crystal	symmetry	system	experiment	functional	remark	electron effective mass [m_0]
wurtzite ZnTe	P63mc	-1% uniaxial strain along [11-20]	unstrained ZnTe (F-43m): electron mass = 0.13 m_e	HSE12s	-	0.12
Ne	Im-3m	+2% biaxial strain in the (001) plane	unstrained Ne (solid, Fm-3m): electron mass = 0.5 m_e (from Wannier series of Xe impurity, impurity exciton spectra)	LDA	-	0.72
triclinic C2H7N3O2	P-1, no. 2	at p = 4 GPa	-	rev-vdW-DF2	-	3.01
tetragonal lead magnesium sulfide (Pb3MgS4)	P4/mmm, no. 123	-	-	HSE	-	0.17
monoclinic NaMg2AlSeS3	Cm, no. 8	(010) biaxial strain, ε_∥ = +2%, ε_⊥ = 0	-	r²SCAN	-	0.28
C10H8I2N2Ni	C2/c	-	-	GGA-PBEsol	doubtful	3.15
orthorhombic PbAg2GeO4	I222, no. 23	at p = 16 GPa	-	mTASK	-	0.67
trigonal SrAlGeH	P3m1, no. 156	(10-10) biaxial strain, ε_∥ = +2%, ε_⊥ = 0	-	r²SCAN	-	0.26